Compound	Symmetry	System	experimental value	Functional	Remark	Average volume per atom [Å3/atom]
GaAlSbBi	No. 156	(0001) in-plane biaxial strain of -0.75%	-	DFT (PBE)	-	31.3
CaCl2	No. 225	-	CaCl2 (Pnnm): volume 28.09 Å³/atom (diffraction)	DFT (PBE)	-	25.5
BaCaTi2O6	No. 160	-	-	MACE-MPA-0 (machine-learned potential)	-	12.7
CaMn4O8	No. 166	-	-	SevenNet-l3i5 (machine-learned potential)	-	13.6
Se	No. 152	(0001) in-plane biaxial strain of +1%	unstrained Se (P3121): volume 26.10 Å³/atom (diffraction)	r²SCAN+D3(BJ)	doubtful: it relaxed to a cell whose proportions differ from the given one's by over 8%	27.2
CSi11	No. 8	-	-	GFN1-xTB (tight binding)	-	19.9
CdZnSeTe	R3m	+1% uniaxial strain along [1-100]	-	Stillinger-Weber (force field)	-	28.2
HfNbO4	No. 59	P = 8 GPa	-	MACE-MPA-0 (machine-learned potential)	-	10.7
Zn3BiPAs2	P-6m2	-	-	DFT-LDA	-	25.3
MnSe2	Pa-3	+2% biaxial strain in the (001) plane	-	MACE-MPA-0 (machine-learned potential)	not the ground state	19.6
AlGa2SbAs2	No. 156	(10-10) in-plane biaxial strain of +3%	-	DFT (PBEsol)	-	25.7
Sc3AlN4	No. 12	-	-	MACE-MPA-0 (machine-learned potential)	-	10.8